Calculated properties

According to r²SCAN, Si2GeSn [P2/m] (under biaxial strain of +1% in the (010) plane) has a cell volume per atom of 24 Å³/atom. At the EAM (force field) level, intermetallic Co7Al [Fm-3m] shows a cell volume per atom of 12 Å³/atom. At the PBEsol level, Sr2RhFeSn2 [P-4m2] (remark: not the ground state) shows a cell volume per atom of 25 Å³/atom. According to PBEsol, Ag3In [I4/mmm] has a cell volume per atom of 18 Å³/atom. When Ag3In (Pm-3m) is measured, the volume is 17.79 Å³/atom (diffraction). At the r²SCAN level, Ni2SiGe [Fm-3m] shows a cell volume per atom of 12 Å³/atom. At the LDA level, LuOs2Ge2 (lutetium osmium germanide) [I4/mmm] shows a cell volume per atom of 17 Å³/atom. According to PET-OMat-S+D3(BJ) (machine-learned potential), In5Al3P4Sb4 [R3m] (under biaxial strain of +1.6% in the (0001) plane) has a cell volume per atom of 28 Å³/atom. At the rVV10 level, C4Cl4S3 [P-1] (-0.75% biaxial strain in the (001) plane) shows a cell volume per atom of 20 Å³/atom. Experiment gives unstrained C4Cl4S3 (P-1) a volume of 21.18 Å³/atom (180 K, diffraction). At the MACE-MPA-0 (machine-learned potential) level, Ba2ScAuS6 [Fm-3m] shows a cell volume per atom of 25 Å³/atom. According to PBEsol, intermetallic V2Al5Fe [Cmmm] has a cell volume per atom of 14 Å³/atom. According to PBEsol, intermetallic Cr4Al11 [P-1] (under 8 GPa) (remark: doubtful: the cells may differ in a second way, such as a distortion that only some of them made, so their differences needn't come from the stated change) has a cell volume per atom of 13 Å³/atom. At the HSE06 level, intermetallic NiAgPd2In2 [P3m1] (under biaxial strain of +1% in the (11-20) plane) shows a cell volume per atom of 16 Å³/atom. At the r²SCAN level, intermetallic ScCu2Zn [P4/mmm] shows a cell volume per atom of 15 Å³/atom. At the PET-OMat-S (machine-learned potential) level, intermetallic Ti3Pd2PtIn3 [P-62m] (uniaxial strain ∥ [0001]: +1.2%) shows a cell volume per atom of 18 Å³/atom. According to PBEsol, K2VCl3F [Immm] (moments aligned ferromagnetically) has a cell volume per atom of 22 Å³/atom. At the PBEsol level, intermetallic UCr2 [Fd-3m] shows a cell volume per atom of 14 Å³/atom.